Pd5GaP [P4/mmm] | AM05 | volume: 14.4 A^3/atom
orthorhombic Ta4Mo3Ir [Pmmm, no. 47], (001) in-plane biaxial strain of +0.8% | hybrid DFT (HSE06) | calculated VBM–CBM gap: 0.00 eV
orthorhombic ZnSnP14 [Pnma, no. 62], uniaxial strain ε = +3% along [010] | r2SCAN0 | calculated smallest direct gap: 2.723 eV; vs measured: unstrained ZnSnP14 (Pnma): band gap 1.6 eV
cubic PtCu3 [Pm-3m, no. 221], uniaxially strained by +3% along [110], zero transverse strain | DFT (r2SCAN) (remark: doubtful) | mean carrier speed at the Fermi energy: 5.786 10⁵ m/s